Computed values

Within PET-OMAD-S+D3(BJ) (machine-learned potential), Ga5P4As [I-4m2] is found to have a lowest optical phonon at the zone centre (negative if imaginary) of 64.73 cm⁻¹, a mean lattice thermal conductivity at 300 K of 36.75 W/(m K), a lattice thermal conductivity across the c axis at 300 K of 42.08 W/(m K) and a mean lattice thermal conductivity at 300 K with a single isotope of each element of 37.99 W/(m K).
Within DFT-r2SCAN, ZnAg2SiTe4 [I-4] is found to have an energy of formation of -0.2 eV/atom.
Within r2SCAN+D3(BJ)-ATM, CaAu2SiSTe3 [Cm] is found to have an energy of formation of -0.5 eV/atom.
K5AuO2Se [P4/mmm] was studied in BLYP, where its lowest optical phonon at the zone centre (negative if imaginary) equals 53.53 cm⁻¹.
SrLi2GeS4 [I-42m] was studied in DFT-r2SCAN, where its energy of formation equals -1.5 eV/atom.
Hf3N [P6322] was studied in DFT (LDA), where its volume equals 16 Å³/atom.
Within DFT-HSE06, NaInCl4 [I-4] (remark: doubtful: it relaxed to a cell whose proportions differ from the given one's by over 8%) is found to have a volume of 39 Å³/atom.
Cu2CaSr3 [P4/mmm] was studied in DFT-r2SCAN, where its resistivity times mean free path, ρλ (along c) equals 17.73 10⁻¹⁶ Ω m².
Within r2SCAN+rVV10, AlBN2 [Cm] (+0.5% biaxial strain in the (010) plane) is found to have an energy relative to the unstrained cell of 0.582 meV/atom and a mean in-plane stress, positive in tension of 2.591 GPa.
Within DFT-PBEsol, LaTlTe2 [R3m] is found to have an elastic Debye temperature of 143.2 K.
OsTiTe [F-43m] was studied in GLLB-SC, where its calculated band gap equals 0.7 eV.
Within DFT-PBEsol, ZrSi2N4 [R3m] is found to have a lowest optical phonon at the zone centre (negative if imaginary) of 135.6 cm⁻¹.
K2Cs2OI2 [I4/mmm] was studied in DFT-PBEsol (remark: without LO-TO splitting), where its top optical phonon equals 259 cm-1.
Within DFT (LDA), In4CdMgO8 [F-43m] is found to have an energy of mixing from CdIn2O4 and MgIn2O4 in the Fd-3m structure of 7.205 meV/atom.
Within PET-OMat-S (machine-learned potential), CsCl-type CoSi [Pm-3m] (+6.75% shear strain between [001] and [110]) is found to have an energy relative to the unstrained cell of 12.75 meV/atom and a shear stress of 5.781 GPa.
Pb4SeS3 [Pm-3m] was studied in DFT (LDA), where its energy of mixing from PbSe and PbS in the Fm-3m structure equals 10.26 meV/atom.
Within rev-vdW-DF2, SnAg2MgTe4 [I-4] is found to have an energy of formation of -0.3 eV/atom.
Al4GaSb5 [Imm2] was studied in DFT-HSE06, where its calculated smallest direct gap equals 1.786 eV. Experiment gives Al0.8Ga0.2Sb (alloy, F-43m) a band gap of 1.49 eV (300 K, cast ingot, p-type 8.6e17 to 2.8e18 cm-3, optical).
tausonite (TiSrO3) was studied in AFQMC, where its volume equals 12 Å³/atom. Experimentally, it has a volume of 11.91 Å³/atom (diffraction).
Within DFT-HSE06, WP2 [C2/m] (+1.5% biaxial strain in the (100) plane) is found to have a volume of 15 Å³/atom. When unstrained WP2 (C2/m) is measured, the volume is 14.60 Å³/atom (diffraction).
InAsO4 [I41/a] was studied in DFT (LDA), where its lowest optical phonon at the zone centre (negative if imaginary) equals 119.1 cm⁻¹.
chalcopyrite AlAgSe2 (+1% uniaxial strain along [001]) was studied in PET-OMat-S (machine-learned potential) (remark: without LO-TO splitting), where its top optical phonon equals 341 cm-1.
Cd3GeI8 [R-3m] was studied in rVV10, where its volume equals 37 Å³/atom.
CaSrCl4 [Cmmm] was studied in DFT (LDA), where its energy of formation equals -2.6 eV/atom.